Computed values

compound	symmetry	system	method	remark	result	experiment
monoclinic ordered Zr0.25Hf0.75Si	Pm, monoclinic	-2.4% (001) biaxial strain	PBE	-	volume 16.9 Å³ per atom	-
tetragonal B2AsSb	P-4m2, tetragonal	-	MACE-MPA-0 (machine-learned potential)	-	bulk modulus 129 GPa	-
orthorhombic GeSc2SeTe3	Imm2, orthorhombic	-	PBEsol	doubtful: it includes the strain energy of another functional's geometry	energy of formation -0.88 eV per atom	-
monoclinic MgCd5S3Te3	Pm, monoclinic	+2.4% (001) biaxial strain	PBE	-	lattice constant a 7.786 Å; lattice constant b 4.512 Å; lattice constant c 10.54 Å; density 4.778 g/cm³; mean distance to the nearest neighbour 2.639 Å; shortest distance from Mg to its first shell of neighbours 2.487 Å	-
monoclinic Ga3Al3As2Sb4	Cm, monoclinic	-0.8% (100) biaxial strain	PBEsol	-	volume 26.4 Å³ per atom	-
tetragonal NbCo2Al	P4/mmm, tetragonal	-	PBE	-	lattice constant a 2.795 Å; lattice constant c 6.577 Å; density 7.684 g/cm³; mean distance to the nearest neighbour 2.523 Å	-
Ge2SiC	Cm	-	GFN1-xTB (tight binding)	-	density of states within about 0.2 eV of the Fermi level 0.061 states/eV per atom	-
MgInAlO4	R3m	-	SevenNet-0 (machine-learned potential)	-	elastic constant C44 60.24 GPa; Poisson's ratio (Hill average) 0.331; longitudinal speed of sound in a polycrystal 6.978 km/s; transverse speed of sound in a polycrystal 3.507 km/s; elastic Debye temperature 518.0 K	-
tetragonal SrSnO3	I4/mcm	at 2.5 GPa	PBEsol	-	enthalpy relative to the Pm-3m structure -40.62 meV/atom	-
trigonal Ge2Si	P3m1, trigonal	under uniaxial strain of +1% in the [11-20] direction	Tersoff (force field)	-	volume 21.8 Å³ per atom	-
Ti2V2Si3Ge	Pm	+2.4% uniaxial strain along [100]	PBE	-	density of states within about 0.2 eV of the Fermi level 0.713 states/eV per atom; energy relative to the unstrained cell 5.932 meV/atom; uniaxial stress, positive in tension 5.440 GPa	-
rhombohedral BaSn3O6	R3m, rhombohedral	-	MACE-MPA-0 (machine-learned potential)	-	energy of formation -1.57 eV per atom	-
hexagonal AlB7N8	P-6m2, hexagonal	P = 6 GPa	HSE06@PBE	-	calculated band gap 3.40 eV	-
LiInFe4O8	F-43m	-	rSCAN	not the ground state; doubtful	largest spin moment on one atom 4.134 μB	-
B2 PdMn	-	+3% (110) biaxial strain	SevenNet-0 (machine-learned potential)	-	volume 15.7 Å³ per atom	unstrained PdMn (Pm-3m): volume = 15.63 Å³/atom (diffraction)
monoclinic In2GeSiO7	Cm, monoclinic	-2% (001) biaxial strain	PBEsol	-	longest distance from In to its first shell of neighbours 2.299 Å; strain normal to the (001) plane 2.094 %	-